Calculated properties

## monoclinic Ge1 O8 Si2 Sn1 (C2)
LDA results
calculated Eg^dir: 3.336 eV

## trigonal Cd4 S5 Te1 Zn2 (P3m1)
PBE results
calculated Eg^dir: 0.258 eV

## trigonal Hf1 S2 Se2 Sn1 (P3m1)
GW (G₀W₀@PBE) results
calculated Eg^dir: 1.499 eV

## orthorhombic Ge1 O4 Ti1 (Cmmm)
PBE0 results
calculated Eg^dir: 3.495 eV

## In2GaAlO6 (R3)
HSE06@PBE results
calculated Eg^dir: 3.607 eV

## antifluorite Be2C, uniaxial strain ∥ [110]: +3%, transverse dimensions constant
PBE results
calculated Eg^dir: 3.789 eV

## monoclinic Cd1 S4 Zn3 (Pm)
r²SCAN results
calculated Eg^dir: 2.349 eV
measured: Cd0.25Zn0.75S (alloy, P63mc): band gap = 3.2 eV (film, optical absorption)

## baddeleyite-type TaNO, +3% axial strain in the [100] direction
HSE06@PBE results
calculated Eg^dir: 3.622 eV
measured: unstrained TaNO (P21/c): smallest direct gap = 2.67 eV (powder, optical)

## cubic Ba1 O6 Sr1 Ti2 (Fm-3m), pressurized to 20 GPa
HSE03 results
calculated Eg^dir: 3.165 eV
measured: Ba1 O6 Sr1 Ti2 (alloy, Pm-3m): smallest direct gap = 3.96 eV (film, optical transmittance)

## rhombohedral Ag3 As1 Se3 (R3c), pressurized to 6 GPa
PW91 results
calculated Eg^dir: 0.895 eV

## trigonal Ge1 S7 Sb1 Sc3 (P3m1)
HSE03 results
calculated Eg^dir: 1.501 eV

## wurtzite CdTe, -1.5% axial strain in the [0001] direction
GLLB-SC results
calculated Eg^dir: 1.309 eV
measured: CdTe (P63mc): band gap = 1.47 eV (film, UV-Vis absorption)